Simulation summary

formula; space group; case; experiment; functional; remark; result
Cs2C14Te3 (001) surface; P-1; -; -; r2SCAN+rVV10; -; surface energy 0.1 J/m²
CaSi4O9; C2; -; -; r²SCAN; -; V/N 11 A^3/atom
ilmenite-type ZnTiO3; -; -; -; r2SCAN+U; -; "shear modulus 62 GPa; Young modulus 168 GPa"
ThOs2P2; Pnma; (201) surface; -; r²SCAN; -; surface energy 1.7 J/m²
Cs2Li2SeS; C2/m; -; -; HSE; -; ΔHf -1.3 eV/atom
four-layer hexagonal BaRuO3; -; neutral O-site vacancy; -; r²SCAN; -; net magnetic moment of the vacancy supercell relative to the pristine supercell 0.00 μB
SrGeOSe2; P212121; -; density = 4.6 g/cm³ (orthorhombic, X-ray diffraction); r2SCAN+rVV10; -; "D_calc 4.61 g/cm³; E_hull (compound itself excluded from the hull) -28 meV/atom; cohesive energy of the solid 4.51 eV/atom"
ordered HfTe0.5S1.5; R-3m; -; -; r2SCAN+rVV10; -; bulk modulus B0 48 GPa
Na2Mg5Al18O32F2; R3m; -; -; r²SCAN; -; V/N 11 A^3/atom
Si31C33; P-43m; -; -; r²SCAN; -; ΔHf -0.2 eV/atom
Hg2OCl; P-1; -; -; r2SCAN+rVV10; -; bulk modulus B0 32 GPa
Pt2Bi3; R-3; -; -; r²SCAN; -; V/N 25 A^3/atom
Zn2NiAl4Ge4S12; I-42m; -; -; r2SCAN+rVV10; -; magnetic moment per atom 0.0 μB per atom
Ba2HfSe4; P42/ncm; -; -; r²SCAN; -; magnetic moment per atom 0.0 μB per atom
CdSnO3; R3c; -; "CdSnO3 (Pnma): optical gap = 3.0 eV (at an unstated temperature); CdSnO3 (perovskite type, Pnma): density = 7.615 g/cm³ (X-ray cell volume); CdSnO3 (perovskite): band gap = 3.0 eV"; HSE; -; "calculated minimum direct energy gap 2.50 eV; calculated Eg^SOC 2.49 eV; D_calc 7.51 g/cm³; E_hull (compound itself excluded from the hull) 31 meV/atom"
CoNi3Ge4 (011) surface; Pm; -; -; learned potential, on a structure that it relaxed and DFT didn't; -; CO adsorption energy from a machine learning potential (structure relaxed with that potential, not DFT) -1.27 eV
KMg3In5Te12; P1; -; -; r2SCAN+rVV10; -; magnetic moment per atom 0.0 μB per atom
Ca6La5InGa18O6S36; P1; -; -; HSEsol; -; "calculated Eg^SOC 2.42 eV; D_calc 3.87 g/cm³; E_hull (compound itself excluded from the hull) 20 meV/atom"
LiNiAl2 (10-11) surface; P63/mmc; spin polarization neglected; -; r²SCAN; -; surface energy 1.3 J/m²
Cs2Au3Se4; Fmmm; -; -; GGA-PBEsol; -; "D_calc 7.15 g/cm³; E_hull (compound itself excluded from the hull) 142 meV/atom; DOS(EF) 0.64 per eV per atom"
ScCo2Si; Fm-3m; -; -; r²SCAN; -; "shear modulus 100 GPa; Young modulus 250 GPa"
InSiO2(AsO4); C2; -; -; HSE; -; calculated VBM–CBM gap 4.8 eV
Li4Al2SbTe2I3; P-4m2; -; -; a fit to the RPA's screening (on r2SCAN's bands); -; reciprocal screening length 1.10 Å⁻¹
Li2AgSb; F-43m; -; -; r2SCAN+rVV10; -; "D_calc 5.67 g/cm³; E_hull (compound itself excluded from the hull) 2 meV/atom; cohesive energy of the solid 2.79 eV/atom"
Sc2Ti2C3; R-3m; -; -; r²SCAN; the magnetic order is undecided; magnetic moment per atom 0.0 μB per atom
ordered Ba0.5Sr0.5O2 (001) surface; P4/mmm; -; -; r²SCAN; -; surface energy 0.3 J/m²
Ca2Mg2Zn4As2Te3Se2; R3m; -; -; an optimally tuned hybrid (PBE-based); -; "tuned short-range Hartree–Fock exchange fraction 40.4 %; Wannier spread Ω of the orbital used for tuning 3.11 Å²"
Bi3Sb2Cl15; Cc; -; -; HSE; -; calculated VBM–CBM gap 3.7 eV
ordered BeTe0.5Se0.5 (120) surface; Pmc21; -; -; r2SCAN+rVV10; -; surface energy 0.5 J/m²
NaSr7Zn8O16; Cm; -; -; r²SCAN; the magnetic order is undecided; magnetic moment per atom 0.0 μB per atom
Li2NiSn; F-43m; -; -; r2SCAN+rVV10; -; bulk modulus B0 72 GPa
Tl2Zr2O7; Fd-3m; -; -; r²SCAN; -; magnetic moment per atom 0.0 μB per atom